Computed values

ScMoN2 (space group C2/m) by DFT (r2SCAN) => heat of formation -1.4 eV/atom
(010)-oriented Ga7Al24AsN32 surface (space group Cm, No. 8) by DFT (r2SCAN) => surface energy σ 2.0 J/m2
(411)-oriented Zr3P surface (space group P42/n, No. 86) by DFT-PBEsol => electron work function 3.8 eV
(001)-oriented CaPt2Al2 surface (space group P4/nmm, No. 129) by the study of adsorption in HSE06+D4 (starting from r²SCAN's structures) (remark: on one of two sides that nearly tie) => HSE06+D4 adsorption energy of hydrogen -0.466 eV, HSE06-D4 adsorption energy of H relative to that of CO 0.73 eV
Ca2Sb2O7 (space group Fd-3m) by hybrid DFT (HSE06) (remark: or more) => HSE06 minimum direct CB1–CB2 splitting near the CBM 3 eV
(100)-oriented ordered BeHg0.125Cd0.875Ge2P4 surface (space group I-4, No. 82) by DFT (r2SCAN) => surface energy σ 1.4 J/m2
Mn3Ir5 (space group Cmmm, No. 65) by DFT (r2SCAN) => incompressibility 248 GPa
GaVO4 (space group I-4, No. 82), substitutional F on the O site by the study of a defect in HSE06 (with r²SCAN's lattice and size correction) => distance of the deepest charge transition level from the closer band edge, calculated with HSE06 2.01 eV, dopant donor level below the CBM (HSE06) 2.01 eV
BaAl(BO3)F2 (space group P-62c), (10-12) surface by r²SCAN+rVV10 => surface energy σ 0.9 J/m2
Y3BiO6 (space group R-3, No. 148), neutral O vacancy, under oxygen-rich conditions by DFT (r2SCAN) => formation energy 4.9 eV
(11-20)-oriented hcp Hf surface (space group P63/mmc, No. 194) by DFT (r2SCAN) => electron work function 3.1 eV [experiment: Hf (hcp, P63/mmc): work function 3.6 eV (polycrystal)]
Sc4Mn4Si7 (space group I4/mmm, No. 139) by DFT (r2SCAN) => heat of formation -0.6 eV/atom
C5H8O4 (space group P21/c), N on O's site by the study of a defect (r²SCAN+rVV10, along one configuration coordinate) => defect electron-phonon coupling strength (Huang-Rhys S) 5.6, RT width of the acceptor PL band 0.607 eV
(131)-oriented TbNiGe2 surface (space group Cmcm, No. 63), spin-unpolarized by DFT-PBEsol => electron work function 4.2 eV
(100)-oriented Nd3Mg4Ga4 surface (space group Immm, No. 71) by the study of a molecule's splitting in DFT (r²SCAN, on a path from the gas that only a learned potential relaxed) (remark: on (100)) => ΔE‡_diss from H2(g) (r²SCAN) 0 eV
HfSe (space group Fm-3m, No. 225) by DFT (r2SCAN) => heat of formation -0.8 eV/atom
Hf7N (space group R-3, No. 148) by DFT (r2SCAN) => elastic shear modulus 51 GPa, Young's modulus E 135 GPa
Gd3NCl6 (space group P-1) by an estimate of Ce³⁺'s light (r²SCAN+U ΔSCF and a learned potential's force constants, scaled to measurement) => estimated Ce³⁺ 5d→4f emission energy 2.72 eV
BaCu3Si2 (space group C2/m, No. 12) by DFT (r2SCAN) => elastic shear modulus 39 GPa, Young's modulus E 98 GPa
Zr15GeO32 (space group P1, No. 1) by r²SCAN0 => density 6.15 g/cm^3, E_hull (compound itself excluded from the hull) 52 meV atom⁻¹
V5Ge (space group Cmmm, No. 65) by DFT (LDA) => density 7.16 g/cm^3, E_hull (compound itself excluded from the hull) 64 meV atom⁻¹, D(EF) 0.87 per eV per atom
La6BiO12 (space group R-3, No. 148) by DFT (r2SCAN) => heat of formation -3.1 eV/atom
(111)-oriented orthorhombic Fe3B surface, slab: large by RPBE => E_ads(H) from RPBE -0.81 eV
Ag2P2O7 (space group C2/m, No. 12) by DFT (r2SCAN) => heat of formation -1.6 eV/atom
KTlGeTe5 (space group I4/mcm, No. 140) by DFT (r2SCAN) => incompressibility 21 GPa
Sc4TiN5 (space group I4/m, No. 87), He interstitial by DFT (r2SCAN) => binding energy (BE) of one additional He atom -3.49 eV, volume occupied by a single inserted He atom 5.2 Å3, He-induced change in net cell magnetic moment (one atom added) 0.00 μ_B
Nb5Be2Sb (space group I4/mcm) by r²SCAN+rVV10 => total magnetic moment per atom 0.0 Bohr magnetons per atom
Na3CuO2 (space group P42/mnm) by DFT (r2SCAN) => elastic shear modulus 17 GPa, Young's modulus E 46 GPa
InNbTeO5(TeO3) (space group Pca21) by DFT (r2SCAN) => heat of formation -1.8 eV/atom
PbPo (space group Fm-3m) by DFT (r2SCAN) => density 9.33 g/cm^3, E_hull (compound itself excluded from the hull) -159 meV atom⁻¹, energy of cohesion 2.85 eV/atom [experiment: density 9.6 g/cm³ (halite)]
Ba24CrSi7O40 (space group I-4m2) by DFT (r2SCAN) => V/N 17 A^3/atom
(01-12)-oriented Ni2In3 surface (space group P-3m1, No. 164), spin-unpolarized by DFT (r2SCAN) => electron work function 4.6 eV